First-principles data

compound; symmetry; system; theory; remark; result; measured
AlGa5Se3S3; -; neutral Se-on-Ga antisite (next to 1 Al, 2 S and 1 Se) in a sheet, 36-atom cell; r2SCAN; doubtful; electron affinity χ 5.65 eV; -
Co23B6; Fm-3m; neutral B self-interstitial, Co-rich limit, 29-atom supercell; PET-OMat-S (machine-learned potential); -; E_form 0.76 eV; -
K2PbSiTe4; C2/m; (0 1 0)-oriented surface, 6.3 Å slab; PBE; -; "mean NN distance 2.899 Å; film thickness measured between the outermost atomic centers 5.301 Å; shortest interatomic contact 2.482 Å"; -
TaMoN; P4/nmm; (1 0 0)-oriented surface, 7.7 Å slab; PBE; -; "mean NN distance 2.117 Å; film thickness measured between the outermost atomic centers 6.186 Å; shortest interatomic contact 1.996 Å"; -
ZrSiO4; I-4m2; (1 0 0)-oriented surface, 5.6 Å slab; HSE06@PBE; -; calculated minimum direct band gap 5.206 eV; -
PdSeS; Pca21; -; PET-MAD-S 1.6 (machine-learned potential); "doubtful: it relaxed to a cell whose proportions differ from the given one's by over 8%; without LO-TO splitting"; ω_max(Γ) 382 cm^-1; -
SnPbSi3CGe4; Cm; (0 1 0)-oriented surface, 7.8 Å slab; PW91; -; calculated energy gap 0.00 eV; -
HfSnGe2Si2N8; P1; neutral vacancy on the Si sublattice (site 2 of 2), simulation box of 28 atoms; HSE06@PBE; -; "calculated maximum gap around the Fermi energy 1.045 eV; calculated E_gap (HOMO-LUMO) 1.045 eV; total spin moment per cell 4 μ_B; maximum local spin moment 0.289 μ_B"; -
ZnGeBr6; R3; sheet, 2 layers; PBEsol+D3; -; E_vac − E_VBM 6.79 eV; -
BaSeS; Cc; (0 1 0)-oriented surface, 9.6 Å slab; PBEsol; -; specific surface energy 0.56 J/m^2; -
LiRh; P-6m2; -; PBEsol; -; "N(E) within ~0.2 eV of E_F 0.764 states/eV per atom; mean carrier speed at the Fermi energy 4.361 10⁵ m/s"; -
TiS; P-6m2; -; PBEsol; -; volume per atom 14.3 A^3/atom; TiS (R-3m): volume = 14.86 Å³/atom (diffraction)
PtNi2; P-3m1; neutral antisite Ni on the Pt sublattice, simulation box of 27 atoms; PBE; -; "mean radial shift ⟨Δr⟩ of the defect's first neighbours (negative if inward) -0.030 Å; largest atomic shift in the host crystal 0.034 Å"; -
CuGaBr4; P2/m; isolated sheet, 1L; HSE06; -; calculated energy gap 1.74 eV; -
NiCu3; C2/m; (0 1 0)-oriented surface, 3.8 Å slab; PBEsol; -; magnetic moment per atom 0.09 μB per atom; -
Mn3VIn2B4; Cm; -; PBEsol; -; "average bond length from Mn to its 6 closest atoms 2.145 Å; average bond length from V to its 6 closest atoms 2.184 Å"; -